First-principles data

Formula & Space group & System & Functional & Remark & Result & experiment \\
\hline
SnZrBr6 & C2/m & - & vdW-DF & - & average volume per atom 36.7 A^3/atom & - \\
Zn2GaBiO6 & R3 & - & hybrid DFT (HSE06) & doubtful & harmonic average of the effective mass of holes over crystal directions 2.336 m₀ & - \\
CrInTe4 & P2/m & -4.5% [010] uniaxial strain, lateral dimensions fixed & PBEsol+DMFT & - & max. long-lived d moment (PM state) 2.894 μ_B; maximum short-time (τ = 0) d-shell moment 3.205 μ_B & - \\
NbCu4 & R-3m & - & hybrid DFT (HSE06) & - & average volume per atom 13.5 A^3/atom & - \\
La2Ni3MnSi4 & P-4m2 & on the lattice of La2Ni3MnGe4 & DFT (PBEsol) & - & bulk modulus B 92 GPa & - \\
CaIrO3-type MgSiO3 & - & -1.2% strain applied along the [100] axis & CHGNet 0.3.0 (machine-learned potential) & - & average volume per atom 8.3 A^3/atom & unstrained MgSiO3 (Pbca): volume = 10.39 Å³/atom (diffraction) \\
Sn2MnSe3S3 & Cm & - & r2SCAN+rVV10 & - & average volume per atom 23.3 A^3/atom & - \\
Pb3MgS4 & Cmmm & - & MACE-MPA-0 (machine-learned potential) & - & average volume per atom 25.0 A^3/atom & - \\
SrNi2P2 & I4/mmm & -1.2% biaxial strain in the (110) plane & hybrid DFT (HSE06) & - & average volume per atom 16.5 A^3/atom & - \\
Ba2AlNbO6 & Fm-3m & +2% biaxial strain in the (111) plane & hybrid DFT (HSE06) & doubtful: the result may have an error that comes from the set-up or the analysis & electron effective mass 1.02 m₀ & - \\
C10H4N2S2 & P-1 & at 2 GPa & HSE06+D3(BJ) & - & calculated energy gap 2.25 eV & - \\
Zr5SSe8Te & P3m1 & - & rev-vdW-DF2 & - & formation enthalpy -1.35 eV atom⁻¹ & - \\
SnGeO3 & R-3 & -1% uniaxial strain along [11-20] & r2SCAN+rVV10 & - & a 4.932 angstrom; c 20.79 angstrom; density 5.481 g cm⁻³; mean NN distance 1.932 angstrom; minimum first-shell coordination distance d_min of O 1.879 angstrom; largest O–ligand distance in the first coordination shell 1.891 angstrom & - \\
C3H9In & P42/n & - & rVV10 & - & a 12.99 angstrom; c 6.100 angstrom; density 2.064 g cm⁻³; mean NN distance 1.181 angstrom; minimum first-shell coordination distance d_min of H 1.094 angstrom; largest H–ligand distance in the first coordination shell 1.099 angstrom & a = 13.045, c = 6.278 Å (100 K, diffraction) \\
SnPbGe4Si10 & Amm2 & +1.5% biaxial strain in the (010) plane & r2SCANh & - & calculated smallest valence-to-conduction band gap at the same k-point 0.957 eV & - \\
PbLaBiZrO6 & R3 & - & DFT (r2SCAN) & - & average volume per atom 15.9 A^3/atom & - \\